First-principles data

## rhombohedral Nb4C3 in #160
DFT (PBEsol) results
lattice parameter along the a axis: 3.116 angstrom
c: 30.48 angstrom
ρ_calc: 7.922 g cm⁻³
mean distance to the closest neighbouring atom: 2.182 angstrom
smallest interatomic separation: 2.135 angstrom

## orthorhombic Ba4SnPbO8 in #65
r2SCAN+D3(BJ) results
electron effective mass m*: 0.48 mₑ

## monoclinic W4Co4B2AsP in #6
MACE-MPA-0 (machine-learned potential) results
average volume per atom: 11 Å3/atom

## millerite (NiS), (11-20)-oriented surface, 14.1 Å thick film
DFT (PBEsol) results
workfunction: 5.3 eV

## trigonal Sn4CuAu3 in #164
PET-MAD-S 1.6 (machine-learned potential) results
E_f: -0.1 eV atom⁻¹

## monoclinic ordered RuGe0.5Si0.5 in #4, (001)-oriented surface, 4.8 Å thick film
DFT (PBEsol) results
workfunction: 4.8 eV

## orthorhombic MgCuO2 in #38
r2SCAN meta-GGA results
average volume per atom: 11 Å3/atom

## orthorhombic ordered In0.5Ga0.5P in #31, (100)-oriented surface, 8.0 Å thick film
MACE-MPA-0 (machine-learned potential) results
E_surf: 0.6 J/m²

## antifluorite K2S, (111)-oriented surface, 12.9 Å thick film
HSEsol results
theoretical band gap E_g: 2.9 eV

## Al4AsP3 in Cm
GFN1-xTB (tight binding) results
G_H: 35.39 GPa
E_VRH: 90.64 GPa
highest zone-center phonon frequency of the computed cell: 382.4 1/cm
ΔH_mix relative to AlAs (P63mc) and AlP (P63mc): -20.40 meV/atom
Poisson's ratio from the Hill-averaged bulk and shear moduli: 0.281
empirically predicted hardness H_V: 5.343 GPa

## monoclinic Bi2Sb2SeTe5 in #10
PET-OMat-S+D3(BJ) (machine-learned potential) results
minimum optical phonon frequency ω_min at the Γ point (imaginary modes negative): 42.30 1/cm

## tetragonal Co2PtAl in #139
DFT (PBEsol) results
E_f: -0.4 eV atom⁻¹

## anatase-type SnO2 in I41/amd
DFT (PBE) results
average volume per atom: 14 Å3/atom
experiment: SnO2 (P42/mnm): volume 11.92 Å³/atom (diffraction)

## monoclinic ordered InP0.5As0.5 in #6, neutral antisite As on the In sublattice (site 6 of 6), 24-atom supercell, elemental reference states
MS2 results
remark: doubtful: it includes the strain energy of another functional's geometry
E_f: 1.7 eV

## wurtzite CdS in P63mc, (10-10) surface, 10.7 Å film
DFT (PBE) results
remark: doubtful: it includes the strain energy of another functional's geometry
E_surf: 0.3 J/m²

## MoSeTe in R3m
PET-OMat-S+D3(BJ) (machine-learned potential) results
average volume per atom: 22 Å3/atom

## monoclinic LuYO3 in #10
vdW-DF results
electron effective mass m*: 0.60 mₑ

## HfO2 in Pca21, (100) surface, 5.3 Å film
DFT-LDA results
remark: doubtful: it includes the strain energy of another functional's geometry
E_surf: 1.8 J/m²

## K5Ba2Sb3, (100)-oriented film, roughly 9 angstroms thick, using the ordered phase's crystallographic axes, outermost potassium atoms replaced by rubidium
DFT-LDA results
workfunction: 1.8 eV

## rhombohedral NaBiSn2O6 in #146
DFT (PBEsol) results
directionally averaged hole effective mass (harmonic mean): 1.702 mₑ
G_H: 63.70 GPa
E_VRH: 163.4 GPa
elastic stiffness constant C11: 230.6 GPa
elastic stiffness constant C12: 108.5 GPa
elastic stiffness constant C13: 73.92 GPa

## orthorhombic ZrTi2O in #65, (100)-oriented surface, 9.3 Å thick film
DFT (PBE) results
theoretical band gap E_g: 0.0 eV

## monoclinic ordered Si0.5Ge0.5 in #12, (001)-oriented surface, 13.4 Å film with H-terminated surfaces
AM05 results
electron affinity: 3.6 eV

## rhombohedral LiNbO3 in #161, neutral Nb vacancy, 40-atom supercell, elemental reference states
DFT (PBE) results
remark: doubtful: it includes the strain energy of another functional's geometry
E_f: 16.9 eV

## MnP-type ZrTe in #62, (100)-oriented surface, 11.1 Å thick film
DFT (PBE) results
workfunction: 4.6 eV

## monoclinic Na4MnFeCl8 in #10, substitutional Pb on the Na site (7-fold site), 25% Pb-doped
HSE06 hybrid DFT results
remark: doubtful: the moment doesn't fit the electron count, so bands are partly filled on this k-mesh
theoretical largest gap near E_F: 1.156 eV
theoretical HOMO-LUMO gap: 0.000 eV
net spin magnetic moment per cell: 8.5 μB
largest atomic spin magnetic moment: 4.560 μB

## rhombohedral Sc2O3 in #167, (0001)-oriented surface, 9.6 Å thick film
DFT (PBE) results
E_surf: 1.2 J/m²

## Ga2AlAs2Sb in P3m1
DFT (PBE) results
lattice parameter along the a axis: 4.180 angstrom
c: 10.25 angstrom

## tetragonal GaSn in #119, substitutional Bi on the Sn site, 1 of 16 replaced
r2SCAN meta-GGA results
DOS within ~0.4 eV of E_F: 0.473 states/eV per atom

## monoclinic Ir4Pt2NiPdSi8 in #8
PET-OMat-S (machine-learned potential) results
average volume per atom: 15 Å3/atom

## Ti3MoSi4 in Pmmm, under -1.5% of biaxial strain in the (010) plane (on the ordered crystal's own axes)
r2SCAN meta-GGA results
DOS within ~0.4 eV of E_F: 0.541 states/eV per atom

## SnSi5 in Imm2, (010) surface, 17.8 Å film, hydrogen-capped
DFT (PBEsol) results
surface energy referenced to the bulk and molecular H2: 0.187 J/m²

## trigonal In2GaN3 in #156, (11-20)-oriented surface, 5.1 Å thick film
PBE+D3(BJ) results
ionisation energy: 5.1 eV